Crystal	Space group	Case	Functional	Remark	Result	lab value
AlAsInP	P3m1, #156	-	DFT (PBEsol)	-	lattice constant a 4.062 Å; cell length c 6.722 Å; ρ 4.282 g/cm^3; mean nearest-neighbour distance 2.472 Å; P–neighbour distance averaged over the 4 closest atoms 2.469 Å	-
LiNbO3 (lithium metaniobate)	C2/c, #15	(001) surface, 9.8 Å film	DFT (PBEsol)	-	mean nearest-neighbour distance 1.861 Å; slab thickness between the outermost nuclei 11.18 Å; shortest interatomic distance 1.747 Å	-
α-potassium acid fluoride	I4/mcm, #140	-	DFT (PBEsol)	-	highest zone-center phonon frequency of the computed cell 1641 cm-1	-
AlCoO3	R-3, #148	In-on-Al substitution, 1 in 8	PBEsol0	-	calculated max. energy gap near EF 4.935 eV; calculated ε(lowest unoccupied) − ε(highest occupied) 4.935 eV	-
CTaW	P3m1, #156	neutral Ta antisite on the W site, 27-atom cell	DFT (PBEsol)	-	DOS within ~0.4 eV of EF 0.342 states/eV per atom	-
HfN2Ti	P4/nmm, #129	-	r2SCAN meta-GGA	-	lattice constant a 3.114 Å; cell length c 8.800 Å	-
NdRh2Si2 (100) surface	I4/mmm, #139	8.1 Å film	DFT (PBEsol)	doubtful	DOS within ~0.2 eV of EF 0.614 states/eV per atom	-
NbSi2 (niobium disilicide)	-	film with its surfaces parallel to the (0001) planes, about 9 Å thick, with Ta for the outermost Nb	DFT-LDA	-	DOS within ~0.2 eV of EF 0.775 states/eV per atom	-
AsNbPTa	Imm2, #44	-	DFT (PBEsol)	-	average volume per atom 16.3 A^3/atom	-
AsIMg2 (11-20) surface	R3m, #160	11.0 Å film	PBE+D3(BJ)	-	electron affinity (EA) 3.77 eV	-
Heusler FeCo2Ge	Fm-3m	neutral Ge vacancy, 32-atom cell	DFT (PBEsol)	-	average outward relaxation of the first-neighbor shell around the defect -0.045 Å; maximum host-atom displacement 0.045 Å	-
Ge2SSe	Pmn21, #31	under +2.4% of biaxial strain in the (010) plane (on the ordered crystal's own axes)	HSE06@PBE	-	calculated max. energy gap near EF 1.637 eV; calculated ε(lowest unoccupied) − ε(highest occupied) 1.637 eV	unstrained Ge2SSe (alloy, Pnma): band gap 1.38 eV (polarised absorption and photoreflectance)
Al3InSb4	P-43m	-	PET-OMat-S (machine-learned potential)	-	E_f -0.13 eV per atom	-
elemental silicon-II (001) surface	-	6.6 Å film	r2SCAN meta-GGA	-	E_vac − EF 4.35 eV	Si (Fd-3m): work function 4.85 eV (single crystal, (001) face, 2x1 reconstructed clean surface)
AlGa3N4 (010) surface	Cm, #8	7.9 Å film	DFT (PBE)	-	ionisation energy 5.69 eV	-
MgZn3O4	Amm2	(010) surface, 7.9 Å film	PET-OMat-S (machine-learned potential)	-	γ_surf 2.45 J m⁻²	-
MoS2Te2W	Cm, #8	2D sheet, 1 layer	HSE06 hybrid DFT	doubtful	ionisation energy 4.80 eV	-
Cd2HgO4Zn (11-20) surface	P3m1, #156	3.5 Å film	DFT (PBEsol)	-	γ_surf 0.39 J m⁻²	-
AuNi2TiZn2 (110) surface	P4mm, #99	6.3 Å film	DFT (PBE)	-	E_vac − EF 4.52 eV	-
HfScSi (10-10) surface	P63/mmc, #194	12.1 Å film	DFT (PBE)	-	E_vac − EF 3.40 eV	-
CoFePd4	Cm, #8	-	DFT (PBEsol)	-	average volume per atom 13.5 A^3/atom	-
α-lithium metagallate	-	-	r2SCAN meta-GGA	-	lattice constant a 2.913 Å; cell length c 14.39 Å	a = 2.911, c = 14.47 Å (α, trigonal)
Pb5S4Se (100) surface	C2/m, #12	18.5 Å film	DFT (PBE)	-	mean nearest-neighbour distance 2.853 Å; slab thickness between the outermost nuclei 17.04 Å; shortest interatomic distance 2.684 Å	-
MoSe2Te2W	P3m1, #156	neutral Mo antisite on the W site (site 1 of 2), 36-atom cell	r2SCAN+rVV10	-	calculated max. energy gap near EF 0.558 eV; calculated ε(lowest unoccupied) − ε(highest occupied) 0.558 eV	-
K8O8PbTi	P1, #1	-	MACE-MPA-0 (machine-learned potential)	-	E_f -1.80 eV per atom	-
AsBi4BrSeTe3	Cm, #8	-	PBEsol+D3(BJ)	-	excess enthalpy over a mechanical mixture of C2/m Bi4AsTe4Br and C2/m Bi4AsSe4Br 7.056 meV atom⁻¹	-
Pd (palladium)	Fm-3m, #225	(111) surface, 8.9 Å film	DFT-LDA	-	DOS within ~0.2 eV of EF 2.197 states/eV per atom	-
bcc elemental lithium	-	-	WC	-	DOS within ~0.4 eV of EF 0.476 states/eV per atom	-
Al2NiPt (110) surface	P4/mmm, #123	10.5 Å film	DFT (PBEsol)	-	DOS within ~0.2 eV of EF 0.408 states/eV per atom	-
Co2Fe (001) surface	Cmcm, #63	10.2 Å film	EAM (force field)	-	γ_surf 1.78 J m⁻²	-
HfO6Pb2Zr	R3m, #160	neutral Hf antisite on the Pb site (site 1 of 2), 30-atom cell	revPBE	doubtful: the moment doesn't fit the electron count, so bands are partly filled on this k-mesh	total magnetization of the cell 0.817 μ_B; largest atomic spin magnetic moment 0.539 μ_B	-
Hf4TeSe6S	P3m1	-	DFT (PBE)	doubtful: it includes the strain energy of another functional's geometry	excess enthalpy over a mechanical mixture of P-3m1 Hf2Se3S and P-3m1 Hf2TeSe3 -2.588 meV atom⁻¹	-